Calculated properties

According to PBE+SOC, InTi₂ [I4/mmm, #139] has a computed electronic band gap of 0.00 eV.
In experiments on GeTe (R3m), the optical gap is 0.5 eV. According to LDA, rhombohedral GeTe has a computed electronic band gap of 0.38 eV.
When unstrained SiC (β (cubic, diamond-type), F-43m) is measured, the band gap is 2.2 eV. At the PBE0 level, zinc-blende SiC (+2% strain along the [110] axis, no transverse cell relaxation) shows a computed electronic band gap of 2.85 eV.
According to LDA, WVN [P4/nmm, #129] has a computed electronic band gap of 0.00 eV.
At the PBE0@PBE level, Na2Te [Fm-3m] (-0.8% biaxial strain in the (001) plane) shows a computed electronic band gap of 3.55 eV.
At the PW91 level, Nb₂CuRu [P4/mmm, #123] shows a computed electronic band gap of 0.00 eV.
In experiments on unstrained AlAs (F-43m), the band gap is 2.16 eV (approximate). According to GW (G0W0@PBE), AlAs (fixed AlP cell) has a computed electronic band gap of 1.91 eV.
As measured, Li2O (Fm-3m) has a band gap of 8.0 eV. At the PBEsol level, Li₂O [Fm-3m, #225] shows a computed electronic band gap of 4.89 eV.